Calculated properties

Calculations on ZrTaNi6 [P-6m2] with r²SCAN yield a magnetic moment of 0.00 Bohr magnetons per atom.

Calculations on BaZr(BO3)2 [R-3c] with HSE06 yield an average volume per atom of 13.2 Å³ per atom. Experimentally, BaZr(BO3)2 (R3c) has a volume of 13.07 Å³/atom (diffraction).

With r²SCAN, we obtain for CeNi2Al3 [P6/mmm] a K_0 of 115 GPa.

With r²SCAN, we obtain for Lu3Th [P63/mmc] an average energy of a set of vacancies of 2.13 eV.

With r2SCAN+rVV10, we obtain for Hg2CdTe2Se [Cmc21] an elongation of the equilibrium crystal habit of 1.49, an ECS flatness of 1.144, a percentage area of the main crystallographic form in the equilibrium habit of 40 %, an area-averaged γ of the equilibrium crystal shape (ECS) of 0.29 J/m², a 5 nm particle formation energy of -0.233 eV atom⁻¹ and a sphericity of the equilibrium crystal shape of 0.90.

With r²SCAN, we obtain for Mn4N3 [P4/mmm] a calculated density of 6.13 g cm⁻³, a ΔE vs. competing phases of 17 meV per atom, an atomization energy per atom of 4.47 eV atom⁻¹ and a DOS at the Fermi level of 0.32 per eV per atom.

Calculations on ZrFe5Si3 [Pnma] with r²SCAN yield a calculated density of 6.50 g cm⁻³, a ΔE vs. competing phases of 22 meV per atom, an atomization energy per atom of 5.17 eV atom⁻¹ and a DOS at the Fermi level of 0.51 per eV per atom.

With r²SCAN, we obtain for LiNi3Ga [Pnma] (remark: 30% if the elements aren't told apart) a percentage area of the main crystallographic form in the equilibrium habit of 19 %.

With r2SCAN+rVV10, we obtain for K2Cu2ZrTe4 [Fmm2] a magnetic moment of 0.00 Bohr magnetons per atom.

With r²SCAN, we obtain for PtAl35N36 [P3m1] a maximum local moment m_max of 1.03 μB, a saturation magnetisation μ_0M_s of 0.00 T and an energy change from FM to the most stable non-FM ordering of -10 meV per magnetic atom.

Calculations on Ti2Ga3 [P4/m] with r²SCAN yield an average volume per atom of 15.5 Å³ per atom. Experiment gives it a volume of 15.84 Å³/atom (diffraction).

Calculations on Rh2Cu3 [R-3m] with r²SCAN yield a shear modulus G of 88 GPa and a Young's modulus E of 231 GPa.

Calculations on Ca2AuN [Cmcm] with r²SCAN yield a shear modulus G of 34 GPa and a Young's modulus E of 86 GPa.

With r²SCAN, we obtain for ErNiSn (201) [Pnma] (ISPIN = 1) a surface energy per unit area of 1.35 J/m².

Calculations on AgGaTeSe [Cc] with r2SCAN+rVV10 yield an average volume per atom of 27.3 Å³ per atom.

With HSE06 with spin-orbit coupling where it matters, averaged at 300 K, over all directions, we obtain for BaAg2GeS4 [I-42m] a ⟨m_h*⟩ (HSE06) of 0.57 m_0.

With r²SCAN, we obtain for AsSe2 [C2] an average volume per atom of 28.9 Å³ per atom.

With HSE06, we obtain for AgZnGaS3 [Cm] an average volume per atom of 21.2 Å³ per atom.

With r²SCAN, we obtain for Na6CuGe2 (10-11) [R-3m] a surface energy per unit area of 0.37 J/m².

With HSE06, we obtain for ordered MgGeAs1.5P0.5 [C2] a magnetic moment of 0.00 Bohr magnetons per atom.

With r²SCAN, we obtain for AgRu(SO4)2 [C2/m] a calculated bandgap of 0.74 eV.

With r2SCAN+rVV10, we obtain for Sc2SiP (111) [Cmcm] a work function Φ of 4.09 eV.

Calculations on HfZr2N4 [I-42d] with r²SCAN yield a formation energy of -1.76 eV atom⁻¹.

With r²SCAN, we obtain for Mg2CuAl [Cmcm] a formation energy of -0.10 eV atom⁻¹.

With r²SCAN, we obtain for Y4TiN5 [Immm] an average volume per atom of 13.5 Å³ per atom.

With r²SCAN, we obtain for Cs2Pd3Se4 [Fmmm] a shear modulus G of 9 GPa and a Young's modulus E of 24 GPa.

Calculations on Hf4RuCu [P4/mmm] with r²SCAN yield a calculated density of 13.11 g cm⁻³, a ΔE vs. competing phases of 48 meV per atom, an atomization energy per atom of 6.26 eV atom⁻¹ and a DOS at the Fermi level of 0.67 per eV per atom.

Calculations on In31AsN32 [Pm-3m] with r²SCAN yield a calculated density of 8.41 g cm⁻³, a ΔE vs. competing phases of 209 meV per atom and an atomization energy per atom of 3.50 eV atom⁻¹.

Calculations on Fe3O4 [Cmcm] with r2SCAN+U yield a maximum local moment m_max of 3.89 μB, a saturation magnetisation μ_0M_s of 0.00 T and an energy change from FM to the most stable non-FM ordering of -106 meV per magnetic atom. Experimentally, Fe3O4 (Fd-3m) has an ordered moment of 3.82 μB (for Fe, A site, polarized neutron diffraction). Experimentally, Fe3O4 (spinel, Fd-3m) has a saturation magnetisation of 0.6 T (293 K).

Calculations on CdAlAsSe [R3m] (carriers: holes) with PBEsol, with HSE06's band energies yield a relative contribution of acoustic modes to the resistivity of holes, to the nearest 5% of 5 % and a m*_DOS,h (HSE06 bands) of 0.45 m_0.

With HSE06 with spin-orbit coupling, we obtain for AgCuCdSiS4 [I-4] an E_g,dir − E_g (HSE06+SOC) of 0.00 eV and a spin–orbit lowering of the HSE06 gap E_g of 0.02 eV.

Calculations on Sr3Sb2O8 [R-3m] with r²SCAN yield a calculated density of 5.14 g cm⁻³, a ΔE vs. competing phases of 139 meV per atom and an atomization energy per atom of 4.87 eV atom⁻¹.